intermetallic YCuAl5 [P4/mmm, No. 123] was studied in DFT-HSE06, where its density of states within about 0.2 eV of the Fermi level equals 0.241 states/eV per atom.

AlGaSSe2 [Cc] was studied in PBEsol+D3(BJ), where its mean electron effective mass equals 0.27 electron masses.

Zr5Hg [P4/mmm] was studied in DFT-HSE06, where its density of states within about 0.2 eV of the Fermi level equals 1.014 states/eV per atom.

HgTe [P3221] was studied in DFT-r2SCAN, where its volume equals 33 Å³ per atom. Measurements on HgTe (F-43m) find a volume of 33.85 Å³/atom (diffraction).

Cd3ZnO4 [P-43m] (+1% biaxial strain in the (110) plane) was studied in DFT-r2SCAN, where its calculated smallest direct gap equals 0.180 eV. When unstrained Cd3ZnO4 (alloy, Fm-3m) is measured, the optical gap is 2.8 eV.

B2 CoFe [Pm-3m] (-3% biaxial strain in the (111) plane) was studied in r²SCAN+SOC, where its calculated band gap equals 0.0 eV. When unstrained CoFe (phase not stated) is measured, the band gap is 0 eV (metallic, no gap).

GaAl5Sb6 (gallium aluminum antimonide) [C222, No. 21] was studied in PET-MAD-S 1.6+D3(BJ) (machine-learned potential), where its volume equals 29 Å³ per atom.

intermetallic TiZrInGa [P4mm, No. 99] was studied in OFR2, where its volume equals 18 Å³ per atom.

Within r²SCAN+D4, BaLaS2F [P4/nmm, No. 129] (biaxially strained by +1% in the (100) plane) is found to have an energy relative to the unstrained cell of 1.600 meV/atom and a mean in-plane stress, positive in tension of 0.983 GPa.

Within WC, YAuSe2 [R-3m] is found to have a formation energy of -1.1 eV per atom.

Within WC, SrInClBr2 [P21/m, No. 11] (biaxially strained by +2.4% in the (001) plane) is found to have a calculated smallest direct gap of 2.960 eV.

Within DFT-r2SCAN, intermetallic MgCd2Sc6In3 [C2/m, No. 12] is found to have a formation energy of -0.4 eV per atom.

Within rMS-RPBEl, intermetallic SrPt3Al2 [P6/mmm, No. 191] is found to have a density of states within about 0.2 eV of the Fermi level of 0.279 states/eV per atom.

orthorhombic SrCuO2 was studied in DFT-r2SCAN, where its volume equals 14 Å³ per atom.

Ga2Al3P4As [Imm2, No. 44] (at a pressure of 4 GPa) was studied in DFT-HSE06, where its longest distance from P to its first shell of neighbours equals 2.345 Å and its change in volume equals -4.151 %.

Within DFT-PBEsol, Al2CO [P-4m2, No. 115] is found to have a hole mass (harmonic mean over directions) of 0.691 m_e, a shear modulus (Hill average) of 92.03 GPa, a Young's modulus (Hill average) of 230.7 GPa, an elastic constant C11 of 325.6 GPa and an elastic constant C12 of 78.81 GPa.